Simulation summary

PbBaGe₂O₆ (P4/mmm) by PBEsol -> average volume per atom 11.7 Å³ per atom
Zr₃HfSe₈ (P3̄m1), +1% biaxial strain in the (0001) plane by PBE+D3(BJ) -> average volume per atom 24.7 Å³ per atom
AlBN₂ (R3m) by PET-MAD-S 1.6 (machine-learned potential) -> average volume per atom 8.2 Å³ per atom
MoWAs₂I₂ (P6̄m2) by rev-vdW-DF2 -> average volume per atom 21.3 Å³ per atom
demicheleite-(I) (bismuth thioiodide) (Pnma) by r²SCAN+rVV10 -> average volume per atom 31.0 Å³ per atom [experiment: volume = 29.62 Å³/atom (diffraction)]
Na₄SiCO₆ (C2) by MACE-MPA-0 (machine-learned potential) -> average volume per atom 13.3 Å³ per atom
TiPtSiGe (Pmc21), +3% biaxial strain in the (001) plane by LAK -> average volume per atom 17.0 Å³ per atom
Ir₃Ru₄ (P3m1), -1.5% uniaxial strain along [11-20] by CHGNet 0.3.0 (machine-learned potential) -> average volume per atom 14.2 Å³ per atom